Formula & Space group & experiment & Functional & Remark & Formation energy per atom [eV per atom] \\
\hline
Zn$_2$Ti$_2$C & R$\bar{3}$m & - & LAK & doubtful: it includes the strain energy of another functional's geometry & -0.4 \\
MgSrBr$_2$ & R$\bar{3}$m & - & PBEsol & - & -1.3 \\
ordered Ba$_{0.25}$Ca$_{0.75}$Te & Cmmm & - & PBEsol+D3(BJ) & doubtful: it includes the strain energy of another functional's geometry & -1.7 \\
SnTiZnMgO$_6$ & R3 & - & r²SCAN+D3(BJ) & - & -2.5 \\
lithium gallium ditelluride & P$\bar{4}$m2 & - & rSCAN & - & -0.7 \\
HfTa3CN3 & Pm-3m & - & HSE06 & - & -1.1 \\
TaMoGe2Si2 & Amm2 & - & r2SCAN & - & -0.2 \\
MoNbS$_4$ & Amm2 & - & optB88-vdW & - & -1.2 \\
Mo$_3$S$_3$SeTe$_2$ & Cm & - & PBEsol & doubtful: it includes the strain energy of another functional's geometry & -0.7 \\
AlInBeSe$_2$S$_2$ & C2 & - & LDA & - & -0.8 \\
potassium bismuth disulfide & P$\bar{3}$m1 & - & PBEsol & - & -0.8 \\
NaKO$_6$At$_2$ & R3 & - & optB88-vdW & doubtful: it includes the strain energy of another functional's geometry & -1.2 \\
InAu$_2$O$_4$ & I4$_1$/a & - & r2SCAN & - & -0.6 \\
NbCsS$_2$ & P$\bar{6}$m2 & - & WC & doubtful: it includes the strain energy of another functional's geometry & -1.3 \\
L21 SnCuRh$_2$ & - & - & TM & - & -0.4 \\
TiZrSi & I4/mmm & - & PBEsol & - & -0.8 \\
TaSe2H & R3m & - & PET-OMAD-S+D3(BJ) (machine-learned potential) & - & -0.8 \\
AlInNa$_2$Se$_2$S$_2$ & C2 & - & PBEsol & - & -1.0 \\
In$_2$ZnSiO$_6$ & R$\bar{3}$ & - & r2SCAN & - & -2.0 \\
Pt$_2$ZrSSe$_5$ & Cm & - & TM & doubtful: it includes the strain energy of another functional's geometry & -0.7 \\
Zn$_4$La & I4/mmm & Zn4La (Cmcm): formation enthalpy = -162 kJ/mol (give or take 0.031, at 298 K, by solution calorimetry in tin) & PET-OMat-S (machine-learned potential) & - & -0.3 \\
PbHg$_3$S$_4$ & P$\bar{4}$3m & - & LDA & - & -0.3 \\
GaInAg$_2$O$_4$ & P$\bar{6}$m2 & - & r²SCAN+D3(BJ) & - & -1.3 \\
NiLaCa & Cmcm & - & BEEF-vdW & - & -0.2 \\
BaZrSi2O7 & C2 & - & r²SCAN+D3(BJ) & - & -3.3 \\
Zn$_4$S$_2$SeTe & R3m & - & SCAN & doubtful: it includes the strain energy of another functional's geometry & -0.7 \\
Pb$_2$TiS$_3$Se$_3$ & P3m1 & - & rVV10 & - & -0.4 \\
Al$_3$RhPd$_2$ & P$\bar{3}$m1 & - & LDA & - & -0.9 \\
Zn$_2$InBaGe & Imm2 & - & r2SCAN & - & -0.4 \\
Zn$_6$ZrLa & P$\bar{6}$m2 & - & r²SCAN+D3(BJ)-ATM & - & -0.2 \\
ordered GaP$_{0.4}$Sb$_{0.6}$ & I$\bar{4}$m2 & - & PET-OMat-S+D3(BJ) (machine-learned potential) & - & -0.2 \\
ordered SnS$_{0.4}$Se$_{0.6}$ & Immm & - & PBEsol & - & -0.5 \\